DFT results

r²SCANh predicts that tetragonal LaBiOS$_2$ has a computed band gap of 1.40 eV. As measured, LaBiOS2 (P4/nmm) has an optical gap of 1.0 eV (from a Tauc plot that assumes a direct transition, at an unstated temperature, by diffuse reflectance, on a powder).
r²SCAN+U gives CrWCl$_4$F$_2$ in P4/m, No. 83 a formation energy per atom of -1.60 eV per atom.
DFT-r2SCAN gives Ca$_2$ReH$_6$ in Fm$\bar{3}$m, No. 225 a formation energy per atom of -0.47 eV per atom.
DFT-r2SCAN gives Ra2NiTeO6 in Fm-3m a maximum on-site magnetic moment of 1.68 μ_B, a saturation magnetization of 0.00 T and a lowest energy among non-FM spin configurations, referenced to FM of -34.8 meV per magnetic atom.